r2SCAN+rVV10 predicts that SnMo2S5Se (Cm) (-2% biaxial strain in the (001) plane) has a longest center-to-vertex distance in the Mo coordination polyhedron of 2.788 Å and a strain perpendicular to the (001) plane of 1.350 %.
PBEsol+DMFT predicts that MoCo2 (Cmcm) (at 15 GPa) has a calculated band-gap energy of 0.00 eV.
SevenNet-l3i5 (machine-learned potential) predicts that CaAg2Zn2 (I4/mmm) has a K0 of 61 GPa.
SevenNet-l3i5 (machine-learned potential) gives Zn₅Ag₃Al₄ (#8) a K0 of 74 GPa.
r2SCAN+D3(BJ)-ATM gives magnesium orthotitanate (#164) a lowest Γ-point phonon frequency excluding acoustic modes (imaginary reported as negative) of 93.99 cm-1, a relative permittivity εr (electronic contribution, averaged over directions) of 3.295, a n_avg (long-wavelength limit, mean over directions) of 1.815 and an optical birefringence (extraordinary minus ordinary) of 0.064. As measured, Mg2TiO4 (cubic, Fd-3m) has a refractive index of 1.959 (at 589 nm).
r²SCAN predicts that Lu₂ZnC (#194) has a ρ of 9.256 g/cm³, a mean nearest-neighbor separation of 2.571 Å, an a of 3.499 Å, a length of lattice vector c of 14.46 Å and a ⟨dNN⟩ (Lu site, 3-fold coordination) of 2.405 Å.
PET-OMAD-S (machine-learned potential) predicts that In₃Ga₂AlP₆ (#21) has a K0 of 72 GPa.
GGA-PBEsol predicts that Ir₃Ru (#44) has an atomic volume of 13.9 Å3/atom.
r²SCAN gives Ti2NSb (R3m) a ρ of 6.638 g/cm³, a mean nearest-neighbor separation of 2.308 Å, an a of 3.239 Å, a length of lattice vector c of 19.13 Å and a ⟨dNN⟩ (Sb site, 6-fold coordination) of 2.859 Å.
GGA-PBEsol predicts that ZrNbSe₄ (#119) (uniaxial strain ε = -1.5% along [001]) (remark: doubtful) has a Drude plasma energy ħω_p along the c axis of 2.529 eV.
MS-PBEl predicts that IrCuGa₄ (#97) has a calculated band-gap energy of 0.00 eV.
r²SCAN gives Ta₂Ni (#129) an atomic volume of 15.5 Å3/atom. Experiment gives Ta2Ni (I4/mcm) a volume of 15.69 Å³/atom (diffraction).